r²SCAN predicts that BaAg2SnS4 [I222] has a mean electron effective mass of 0.31 electron masses.

HSE predicts that cinnabar (HgS) [P3221] has a calculated band gap of 2.01 eV. Measurements on it find a band gap of 2.1 eV (cinnabar (alpha), direct).

PET-OMat-S (machine-learned potential) predicts that vanadium cobalt silicide (VCoSi) [F4̄3m, no. 216] has a bulk modulus of 190 GPa.

GGA-PBE gives hafnium niobium zirconium silicide (HfNb₂ZrSi₄) [Pmmm, no. 47] (at a pressure of 10 GPa) a density of states within about 0.2 eV of the Fermi level of 0.504 states/eV per atom.

GGA-PBEsol gives hafnium cobalt nickel silicide (HfCoNiSi₂) [F222, no. 22] (F222-ordered) a volume of 13.1 Å³ per atom.

rev-vdW-DF2 gives Cr₄OTe₃Cl₄ [Pmm2, no. 25] a formation energy of -0.69 eV per atom.

GGA-PBEsol gives 6H-carborundum (initially P63mc, polymorph 2) (remark: doubtful: it includes the strain energy of another functional's geometry) an energy relative to the R3m structure of -0.23 meV/atom.

PET-OMat-S (machine-learned potential) predicts that molybdenum chromium sulfide (MoCrS₆) [Fm3̄m, no. 225] has a formation energy of 0.13 eV per atom.

revPBE gives TaAu₇ intermetallic [Im3̄m, no. 229] (remark: without LO-TO splitting) a highest zone-center phonon frequency of 130 cm⁻¹.

DFT-LDA predicts that vanadium chromium molybdenum nitride (VCrMo₄N₆) [P3m1, no. 156] has a density of states within about 0.4 eV of the Fermi level of 0.559 states/eV per atom.

vdW-DF predicts that hafnium zirconate (HfZrO₄) [P4̄m2, no. 115] (at a pressure of 9 GPa) has a lowest optical phonon at the zone centre (negative if imaginary) of 99.51 cm⁻¹.

MACE-MPA-0 (machine-learned potential) gives RuCoSn₂ intermetallic [P6/mmm, no. 191] a lowest optical phonon at the zone centre (negative if imaginary) of -72.90 cm⁻¹.

rev-vdW-DF2 gives orthorhombic tin(II) selenide [Pnma, no. 62] a volume of 27.4 Å³ per atom. In the lab, SnSe (Fm-3m) shows a volume of 27.27 Å³/atom (diffraction).

PBE+D3(BJ) predicts that Ag₇In₃ intermetallic [P3m1, no. 156] has a density of states within about 0.2 eV of the Fermi level of 0.333 states/eV per atom.

mBJ gives La2Zr2O7 [Fd-3m] (+4.5% uniaxial strain along [001], other dimensions held) a calculated band gap of 4.32 eV.

MACE-MPA-0 (machine-learned potential) predicts that lead tin telluride (Pb₄Sn₃Te₇) [C2/m, no. 12] (uniaxial strain ∥ [100]: +3%, transverse dimensions constant) has an energy relative to the unstrained cell of 7.533 meV/atom and a uniaxial stress, positive in tension of 2.228 GPa.